DFT results

Task: estimate the DFT (PBE) result for cubic cobalt nickel phosphide Co3Ni20P6 in #225.
Answer: average volume per atom 11.4 Å^3/atom

Q: What does r2SCAN+rVV10 give for TaW2MoS8 in Pmm2 (-3% uniaxial strain along [100], other dimensions held)?
A: The mean nearest-neighbour (NN) spacing is 2.403 Å, the shortest center-to-vertex distance in the W coordination polyhedron is 2.399 Å and the longest W bond length in the first coordination shell is 2.421 Å.

Q: What does DFT (PBE) give for monoclinic ordered Sc0.5In0.5N in #8 (-2.25% uniaxial strain along [010], other dimensions held)?
A: The calculated band gap Eg is 1.35 eV.

Task: estimate the DFT (PBE) result for ilmenite-type LiTaO3 in R-3.
Answer: average electron effective mass 2.94 m0

Q: What does r2SCAN+rVV10 give for HfS2 in P63/mmc?
A: The calculated band gap Eg is 0.41 eV.
Experimentally, HfS2 (1T, CdI2-type, P-3m1) has a band gap of 1.99 eV (300 K, optical absorption).

Task: estimate the GFN1-xTB (tight binding) result for InGaP2 in P3m1 (+1.6% uniaxial strain along [0001]).
Answer: total energy per atom referenced to zero strain 2.428 meV per atom and uniaxial tensile stress (negative in compression) 2.007 GPa

Task: estimate the r2SCAN meta-GGA result for monoclinic sodium aluminum phosphide Na3AlP2 in #15 (-1.5% biaxial strain in the (001) plane).
Answer: average volume per atom 21.7 Å^3/atom
Experimentally, unstrained Na3AlP2 (Ibam) has a volume of 22.63 Å³/atom (diffraction).

Q: What does PBE+D3(BJ) give for hexagonal ordered In0.5Ga0.5S in #187?
A: The c13 is 11.94 GPa, the c33 is 38.33 GPa and the c44 is 11.16 GPa.

Task: estimate the DFT (PBE) result for orthorhombic Cu-In-Bi compound Cu6InBi in #25 (-1.5% biaxial strain in the (001) plane).
Answer: average volume per atom 15.5 Å^3/atom

Task: estimate the r2SCAN meta-GGA result for trigonal Si6GeC5 in #157 (-1.5% uniaxial strain along [11-20]).
Answer: unit-cell edge length a 5.549 Å, lattice parameter c 5.282 Å, density 3.584 g cm⁻³, mean nearest-neighbour (NN) spacing 1.927 Å, shortest center-to-vertex distance in the Si coordination polyhedron 1.865 Å and longest Si bond length in the first coordination shell 1.967 Å

Q: What does rev-vdW-DF2 give for trigonal SiPI in #156?
A: The electronic density of states near the Fermi level (within about 0.2 eV) is 0.305 states/eV per atom and the mean magnitude of the group velocity on the Fermi surface is 3.451 10⁵ m/s.

Task: estimate the DFT-LDA result for monoclinic tantalum vanadium silicide TaVSi4 in #3 (-1% biaxial strain in the (100) plane).
Answer: average volume per atom 13.0 Å^3/atom

Q: What does MACE-MPA-0 (machine-learned potential) give for tetragonal Ag-Cu-In compound AgCuIn in #107 (remark: without LO-TO splitting)?
A: The highest-frequency Γ mode without LO–TO splitting is 152 cm^-1.

Q: What does HSE06@PBE give for trigonal Zn5CdS5Se in #156 (+1.6% biaxial strain in the (10-10) plane)?
A: The calculated band gap Eg is 1.98 eV.

Task: estimate the LAK result for trigonal GaGe2SbTe5 in #156 (+1.5% biaxial strain in the (0001) plane) (remark: doubtful).
Answer: electronic density of states near the Fermi level (within about 0.2 eV) 0.202 states/eV per atom

Task: estimate the PET-OMat-S (machine-learned potential) result for rhombohedral In2NAs in #160 (-2% biaxial strain in the (0001) plane).
Answer: average volume per atom 21.7 Å^3/atom

Task: estimate the WC result for trigonal sodium palladium carbide Na2PdC2 in #164 (+1.2% biaxial strain in the (0001) plane).
Answer: average electron effective mass 0.22 m0

Q: What does vdW-DF give for tr6-calcium disilicide?
A: The average volume per atom is 22.8 Å^3/atom.
Measurements on CaSi2 (P-3m1) find a volume of 22.25 Å³/atom (diffraction).

Task: estimate the RPBE result for tetragonal ordered Mg0.5Hg0.5Se in #115.
Answer: average volume per atom 29.8 Å^3/atom

Q: What does DFT-LDA give for orthorhombic ordered Sn0.375Si0.625 in #35?
A: The average volume per atom is 24.0 Å^3/atom.

Q: What does DFT (PBEsol) give for wurtzite zinc(II) selenide in #186 (-0.5% uniaxial strain along [0001]) (remark: without LO-TO splitting)?
A: The highest-frequency Γ mode without LO–TO splitting is 221 cm^-1.
In experiments on unstrained ZnSe (zinc blende, F-43m), the highest zone-centre phonon is 205 cm⁻¹ (powder, 300 K, Raman scattering).

Task: estimate the GW (G₀W₀@PBE) result for orthorhombic TiSnSrBaO6 in #25.
Answer: calculated minimum direct energy gap 4.989 eV

Task: estimate the DFT (PBE) result for wurtzite ZnO in P63mc (at 8 GPa) (remark: doubtful).
Answer: mean electronic dielectric constant ε∞ 4.927
Experiment gives ZnO (P63mc) at ambient pressure an electronic permittivity of 3.72.

Q: What does DFT (PBEsol) give for hcp Co in P63/mmc?
A: The directionally averaged resistivity–mean free path product is 6.015 10⁻¹⁶ Ω m², the ab-plane ρ × λ is 7.010 10⁻¹⁶ Ω m² and the ρλ along the c-axis is 4.686 10⁻¹⁶ Ω m².
In experiments on Co (P63/mmc), the product of resistivity and mean free path is 12.2 10⁻¹⁶ Ω m² (film, by Fuchs' model, Fuchs-Sondheimer fit of resistivity against thickness).

Q: What does PBE+D3(BJ) give for Al2SeS in P-6m2 (-2.4% biaxial strain in the (0001) plane)?
A: The min. optical phonon freq. at Γ (imag. as negative) is 24.28 cm^-1 and the mean electronic dielectric constant ε∞ is 6.646.

Q: What does DFT (PBE) give for rhombohedral ruthenium cobalt platinum silicide RuCo2PtSi8 in #160?
A: The electronic density of states near the Fermi level (within about 0.4 eV) is 0.346 states/eV per atom.

Task: estimate the r2SCAN meta-GGA result for rhombohedral titanium aluminum nitride Ti3AlN4 in #166.
Answer: density 5.104 g cm⁻³, mean nearest-neighbour (NN) spacing 2.069 Å, unit-cell edge length a 2.956 Å, lattice parameter c 29.22 Å and mean bond length between the Ti site and its 6 nearest neighbours 2.115 Å

Task: estimate the PET-MAD-S 1.6 (machine-learned potential) result for InGaAsP in Pmm2.
Answer: average volume per atom 24.2 Å^3/atom

Q: What does LAK give for PbGe2C in R3m (-1.6% biaxial strain in the (11-20) plane)?
A: The calculated band gap Eg is 0.00 eV.

Q: What does PET-OMat-S (machine-learned potential) give for YGaN2 in P4/mmm?
A: The formation enthalpy is -0.70 eV per atom.

Task: estimate the optB88-vdW result for Ni2Cu3 in C2/m (-3% uniaxial strain along [100]) (remark: doubtful: the average over energy may be far from the value at the Fermi level itself, and can even change the other way).
Answer: electronic density of states near the Fermi level (within about 0.2 eV) 0.742 states/eV per atom

Task: estimate the GLLB-SC result for monoclinic lead zirconium titanium oxide Pb3Zr2TiO9 in #8 (+0.75% uniaxial strain along [001]).
Answer: calculated band gap Eg 4.72 eV